Compound	Space group	System	Theory	Remark	Result	measured
FeNbS4	P-6m2	-	GGA-PBEsol	-	density of states within about 0.2 eV of the Fermi level 0.689 states/eV per atom; spin polarisation near the Fermi level -17.83 %; largest spin moment on one atom 1.710 μB	-
In3GaP3Sb	Pm	uniaxially strained by -1% along [010]	PET-MAD-S 1.6 (machine-learned potential)	-	volume 26 Å³ per atom	-
PbHgS2	P3m1	-	GGA-PBE	-	formation energy -0.2 eV per atom	-
double perovskite Sr2MgMoO6	I4/m	uniaxially strained by -1.2% along [100]	GGA-PBEsol	-	lowest optical phonon at the zone centre (negative if imaginary) 31.76 cm⁻¹	-
Cd3S2Te	C2/m	-	LAK	-	density of states within about 0.4 eV of the Fermi level 0.082 states/eV per atom	-
MgCr6Al2GaAs3	P-6m2	(0001) biaxial strain, ε = +1%	TPSS	-	density of states within about 0.4 eV of the Fermi level 0.702 states/eV per atom	-
γ′-Fe4C	Pm-3m	in the ferromagnetic phase	r²SCAN	-	density of states within about 0.4 eV of the Fermi level 0.728 states/eV per atom; spin polarisation near the Fermi level -59.33 %; largest spin moment on one atom 3.145 μB	-
GaP	-	-	r²SCAN	-	melting point 1761 K	melting point = 1467 °C, or 1740 K (zincblende, under 35 atm vapour pressure)
Cu2CoSn	Fm-3m	-	LDA (VWN)	-	density of states within about 0.2 eV of the Fermi level 0.841 states/eV per atom; mean Fermi velocity 3.699 10⁵ m/s; spin polarisation near the Fermi level -41.66 %; largest spin moment on one atom 0.773 μB	-
clausthalite (PbSe)	-	(001) biaxial strain, ε = -0.8%	PW91	-	volume 29 Å³ per atom	unstrained PbSe (Fm-3m): volume = 28.71 Å³/atom (diffraction)
HfZrNb2O8	Pmm2	-	GGA-PBE	doubtful	density of states within about 0.4 eV of the Fermi level 0.611 states/eV per atom	-
VSnSe4	-	sheet, -0.5% uniaxial strain in its plane, at right angles to a shortest lattice vector	GGA-PBEsol	doubtful	magnetic moment 0.1 μB per atom	-
InSbSe2Te	R3m	(0001) biaxial strain, ε = -1%	PBE+D3(BJ)	-	lowest optical phonon at the zone centre (negative if imaginary) 44.06 cm⁻¹	-
ceria (CeO2)	Fm-3m	-	PBE+D3	-	calculated band gap 1.9 eV	band gap = 3.15 eV
SrGdCuO4	I4mm	-	MACE-MPA-0 (machine-learned potential)	-	elastic constant C44 67.71 GPa	-
β-SnF2	-	-	PET-MAD-S 1.6 (machine-learned potential)	-	volume 18 Å³ per atom	volume = 18.11 Å³/atom (diffraction)
PtNiGe2	Pmc2_1	uniaxially strained by -3% along [001]	GGA-PBE	-	calculated band gap 0.0 eV	-
ScAlN2	P4/mmm	-	GGA-PBEsol	-	volume 10 Å³ per atom	-
Ta2NbW3	Cmmm	-	r²SCAN	-	longest distance from Ta to its first shell of neighbours 2.808 Å	-
orthorhombic GeSe	-	(100) biaxial strain, ε = -1.6%	GLLB-SC	-	calculated band gap 0.8 eV	unstrained GeSe (orthorhombic distorted rocksalt, Pnma): band gap = 1.1 eV
Ca3LaTaAl3O12	Amm2	-	vdW-DF-C09	-	volume 11 Å³ per atom	-
LaLuO3	P3m1	fixed LaScO3 cell	SevenNet-l3i5+D3(BJ) (machine-learned potential)	-	shear modulus (Hill average) 28.42 GPa; Young's modulus (Hill average) 80.24 GPa; elastic constant C11 230.5 GPa; elastic constant C12 180.6 GPa; elastic constant C13 104.1 GPa; elastic constant C33 174.3 GPa	-
zinc-blende SnC	F-43m	-	GGA-PBEsol	-	birefringence (extraordinary less ordinary index) 0.000	-
CuBi2S4	-	atomically thin sheet, fixed MnBi2S4 cell	LDA	-	work function 6.1 eV	-
Sr2HfGeO6	Fm-3m	pressure: 5 GPa	GGA-PBEsol	-	lattice constant a 7.811 Å; density 7.280 g/cm³; mean distance to the nearest neighbour 2.070 Å	-
SiSe2	P6_3/mmc	-	r2SCAN+D3(BJ)	doubtful: it relaxed to a cell whose proportions differ from the given one's by over 8%	density of states within about 0.2 eV of the Fermi level 0.273 states/eV per atom; energy relative to the Ibam structure 532.8 meV/atom	-
HfZrSe4	I-4m2	(001) biaxial strain, ε = +0.75%	GGA-PBEsol	-	volume 26 Å³ per atom	-
Ta3N5	Imm2	(001) biaxial strain, ε = -1.5%	HSE06@PBE	-	calculated smallest direct gap 2.671 eV	-
CrPS4	C2/m	AFM stacking of FM (110) layers	rev-vdW-DF2	-	calculated band gap 1.1 eV	CrPS4 (C2/m): optical gap = 1.4 eV (optical absorption edge)
Mg3ZnO4	P4/mmm	-	r²SCAN	-	lowest optical phonon at the zone centre (negative if imaginary) 151.1 cm⁻¹; mean electronic relative permittivity 3.400	-
MnCoNi2	Pmmm	uniaxially strained by -1% along [001]	PW91	-	magnetic moment 0.0 μB per atom	-
WSeO6	Fm-3m	-	GGA-PBE	doubtful: it includes the strain energy of another functional's geometry	formation energy -1.0 eV per atom	-